{"formula": "Sr2LuBiO6", "sg": "No. 12", "xc": "RS-DDH", "theoretical minimum direct band gap [eV]": 4.356}
{"formula": "SnGe7", "sg": "No. 115", "xc": "HSE", "theoretical minimum direct band gap [eV]": 0.320, "experiment": "SnGe7 (alloy, Fd-3m): band gap 0.44 eV (film, 295 K, micro-photoluminescence peak of the direct band-edge emission)"}
{"formula": "Cs4Mg2Cd2Sb3As", "sg": "No. 42", "xc": "PBE0-1/3", "theoretical minimum direct band gap [eV]": 2.016}
{"formula": "MgCd2Hg2Te5", "sg": "No. 44", "xc": "HSE", "theoretical minimum direct band gap [eV]": 1.077}
{"formula": "NiAs-type BeSe", "case": "pressurized to 8 GPa", "xc": "evGW0@r²SCAN", "theoretical minimum direct band gap [eV]": 3.637, "experiment": "BeSe (zincblende, F-43m) at ambient pressure: smallest direct gap 5.5 eV (direct gap at zone centre)"}
{"formula": "KAg2PS4", "sg": "No. 121", "xc": "HSE06@PBE", "theoretical minimum direct band gap [eV]": 2.760}
{"formula": "Sc2S2Te", "sg": "No. 71", "case": "-1.5% biaxial strain parallel to (001)", "xc": "GW (G₀W₀@r²SCAN)", "theoretical minimum direct band gap [eV]": 2.641}
{"formula": "Al4NP2As", "sg": "No. 25", "xc": "r²SCAN0", "theoretical minimum direct band gap [eV]": 2.482}
{"formula": "Ca4SbBr5", "sg": "No. 12", "case": "[010] axis strained by +3%, remaining dimensions unchanged", "xc": "HSE", "theoretical minimum direct band gap [eV]": 2.438, "energy difference ΔE with respect to the unstrained lattice [meV/atom]": 4.248, "uniaxial stress (tension positive) [GPa]": 1.284}
{"formula": "orthorhombic PbCl2", "case": "under +1.5% shear between [010] and [100]", "xc": "evGW@r²SCAN", "theoretical minimum direct band gap [eV]": 5.921, "experiment": "unstrained PbCl2 (orthorhombic, Pnma): band gap 4.86 eV (5 K, from n=1 and n=2 excitons, assumed hydrogenic, exciton series)"}
{"formula": "Hf3TiO8", "sg": "No. 166", "case": "pressurized to 12 GPa", "xc": "HSE", "theoretical minimum direct band gap [eV]": 3.810}
{"formula": "C7H9NO2Se", "sg": "P1", "case": "+2.4% uniaxial strain along [001], other dimensions held", "xc": "HSEsol", "remark": "doubtful: a control may not isolate what it is meant to, or may not be quite as described", "theoretical minimum direct band gap [eV]": 5.165}
{"formula": "Mg4Zn4S7Se", "sg": "P3m1", "case": "-3% biaxial strain in the (10-10) plane", "xc": "HSE", "theoretical minimum direct band gap [eV]": 3.100, "energy difference ΔE with respect to the unstrained lattice [meV/atom]": 13.45, "average in-plane stress (tensile positive) [GPa]": -3.341}
{"formula": "Ag3NbSe2Te2", "sg": "No. 42", "xc": "HISS", "theoretical minimum direct band gap [eV]": 1.673}
{"formula": "BiSb3P4Se4", "sg": "P1", "xc": "HSE06+D3(BJ)", "theoretical minimum direct band gap [eV]": 1.242}
{"formula": "beta′-MoO3", "xc": "HSE", "theoretical minimum direct band gap [eV]": 2.449, "experiment": "MoO3 (orthorhombic alpha-MoO3, Pnma): smallest direct gap 3.2 eV (nanostructure, diffuse reflectance spectroscopy)"}
{"formula": "IrSeF", "sg": "P3m1", "xc": "DD-PBE0", "theoretical minimum direct band gap [eV]": 2.569}
{"formula": "As5P3", "sg": "No. 1", "case": "75% unlike-species pairs, P1 ordering", "xc": "HSE06+D3(BJ)", "theoretical minimum direct band gap [eV]": 0.355}
{"formula": "As2Se3", "sg": "No. 62", "xc": "r²SCANh", "theoretical minimum direct band gap [eV]": 1.453, "experiment": "As2Se3 (phase not stated): smallest direct gap 2.0 eV (single crystal, 300 K, optical absorption)"}
{"formula": "chalcostibite CuSbS2", "xc": "M06-SX", "theoretical minimum direct band gap [eV]": 2.138, "50th-percentile optical transition energy [eV]": 4.641, "experiment": "smallest direct gap 1.6 eV (300 K, optical absorption)"}
{"formula": "Ti2Br3ClI2", "sg": "No. 6", "case": "under +1.5% shear between [001] and [010]", "xc": "r²SCAN+D3(BJ)", "theoretical minimum direct band gap [eV]": 0.393}
{"formula": "LiNbO3-type ZnGeO3", "sg": "No. 161", "case": "-1.6% biaxial strain parallel to (11-20)", "xc": "HSE", "theoretical minimum direct band gap [eV]": 3.869, "50th-percentile optical transition energy [eV]": 12.19}
{"formula": "GeI3", "sg": "No. 148", "case": "+3% (10-10) biaxial strain, out-of-plane dimension fixed", "xc": "HSE06+D3", "theoretical minimum direct band gap [eV]": 3.040, "energy difference ΔE with respect to the unstrained lattice [meV/atom]": 1.706, "average in-plane stress (tensile positive) [GPa]": 0.200}
{"formula": "CaPbTe2", "sg": "No. 123", "xc": "B3PW91", "theoretical minimum direct band gap [eV]": 1.881}
{"formula": "GeSe2", "sg": "No. 43", "case": "+2.4% biaxial strain parallel to (100)", "xc": "GGA-PBEsol", "theoretical minimum direct band gap [eV]": 1.488, "experiment": "unstrained GeSe2 (P21/c): band gap 2.5 eV (crystalline)"}
{"formula": "Ca2MoO5", "sg": "No. 5", "xc": "HSE", "theoretical minimum direct band gap [eV]": 4.574}
{"formula": "He", "sg": "No. 225", "xc": "LDA", "theoretical minimum direct band gap [eV]": 18.10}
{"formula": "C8H4N2", "sg": "No. 14", "case": "pressurized to 0.5 GPa", "xc": "rVV10", "theoretical minimum direct band gap [eV]": 3.016}
{"formula": "C6Br4O6Ru2", "sg": "No. 12", "xc": "rVV10", "theoretical minimum direct band gap [eV]": 2.076}
{"formula": "wurtzite CdSe", "case": "[1-100] axis strained by +2.4%, remaining dimensions unchanged", "xc": "mBJ", "theoretical minimum direct band gap [eV]": 1.894, "experiment": "unstrained CdSe (wurtzite, P63mc): band gap 1.75 eV (298 K)"}
{"formula": "trirutile Li2TiF6", "xc": "LDA (VWN)", "theoretical minimum direct band gap [eV]": 4.530}
{"formula": "C8H8Br4", "sg": "No. 14", "case": "+2.25% biaxial strain parallel to (001)", "xc": "r²SCAN+D3(BJ)", "theoretical minimum direct band gap [eV]": 3.565}